Computed values

Crystal, Space group, System, Theory, Remark, Maximum zone-center phonon frequency (no LO-TO splitting) [cm⁻¹], measured
beta-tin elemental silicon, I4₁/amd, -, vdW-DF-cx, without LO-TO splitting, 339, Si (Fd-3m): highest zone-centre phonon 520.9 cm⁻¹ (Raman)
Ga₂O₂Se, I4/mmm, -, MACE-MPA-0 (machine-learned potential), without LO-TO splitting, 651, -
GeSi5N8, I-4, "+4.5% biaxial strain in the (100) plane, other dimensions held", r²SCAN, without LO-TO splitting, 857, -
Ni₃Pd, Fm-3m, at 2 GPa, MACE-MPA-0 (machine-learned potential), without LO-TO splitting, 228, -
ordered Ta₀.₅Nb₀.₅Co₃, P4/mmm, -, MACE-MPA-0 (machine-learned potential), without LO-TO splitting, 240, -
titanium(IV) telluride (TiTe₂), -, two-dimensional (2D) nanosheet, r2SCAN+D3(BJ), without LO-TO splitting, 275, -
GeSi3, P3m1, -1.6% uniaxial strain along [0001], GFN1-xTB (tight binding), without LO-TO splitting, 448, "Si0.75Ge0.25 (diamond-type random alloy, Fd-3m): highest zone-centre phonon 502 cm⁻¹ (film, 300 K, Raman scattering)"
ordered GaSe₀.₅S₀.₅, -, two-dimensional (2D) nanosheet, PBEsol+D3(BJ)-ATM+SOC, without LO-TO splitting, 344, -
sodium orthophosphate (Na₃PO₄), I-42m, -, r²SCAN, without LO-TO splitting, 1003, -
β-carborundum, -, -, r2SCAN+rVV10, without LO-TO splitting, 801, "highest zone-centre phonon 797.5 cm⁻¹ (3C (zinc blende), 292 K, FTIR reflectance)"
CsSnClI2, P4/mmm, -, MACE-MPA-0 (machine-learned potential), without LO-TO splitting, 57, -
litharge (plumbous oxide), -, -1.5% biaxial (001) strain at constant perpendicular cell length, rev-vdW-DF2, without LO-TO splitting, 419, -